First-principles data

Compound, Space group, System, Method, Cell volume per atom [Å^3/atom], measured
Cd6S3Se2Te, P-4m2, -, r²SCAN, 28, -
RuTiSi, I4mm, -, TM, 14, RuTiSi (Ima2): volume = 14.16 Å³/atom (diffraction)
In6N2P3As, P3m1, -, GGA-PBEsol, 22, -
InLuRb2I6, Fm-3m, -, GGA-PBEsol, 47, -
Ti2CaSrF10, C2, -, r2SCAN+rVV10, 16, -
Pt2ScCa, Amm2, -, HSE06, 21, -
CdZn3O2S2, C2, -, OFR2, 16, -
ordered Sn0.25Ge0.75Te, P3m1, -, BEEF-vdW, 36, -
BiLaRb2Te3S, Pm, -, HSE06, 38, -
cotunnite hafnia, -, -1.2% isotropic strain within the (001) plane, r²SCAN, 10, unstrained HfO2 (P21/c): volume = 11.53 Å³/atom (diffraction)
Al2InSc3N6, Pmmm, -, HSE06, 11, -
WInScO6, P-31c, -, GGA-PBEsol, 12, -
InLu3Mg2, P-3m1, -, MS-PBEl, 25, -
KNa2P, Fm-3m, -, PBEsol+D3(BJ), 21, -
InAgAuSn, P42/mmc, -, GGA-PBEsol, 20, -
AuSr2P, Fm-3m, -, GGA-PBEsol, 25, -
LaFBr2, P63/mmc, -1.5% axial strain in the [11-20] direction, rVV10, 27, -
chalcopyrite magnesium silicon nitride, -, +1.5% axial strain in the [110] direction, r²SCAN, 11, -
stannic oxide (SnO2), P1, -, rigid-ion Morse (force field), 32, SnO2 (P42/mnm): volume = 11.92 Å³/atom (diffraction)
CaSnS2, P4/mmm, -1.5% biaxial strain in the (001) plane, B3LYP, 24, -
Cu2ZnSiS4, Pc, -0.75% biaxial strain in the (001) plane, GGA-PBEsol, 17, "unstrained Cu2ZnSiS4 (Pmn21): volume = 18.26 Å³/atom (296 K, diffraction)"
aluminum diboride (AlB2), P6/mmm, -, r²SCAN, 8, -
Ti8CN, Fm-3m, -, HISS, 14, -
Ga3AlN3Sb, Cm, -, GGA-PBEsol, 17, -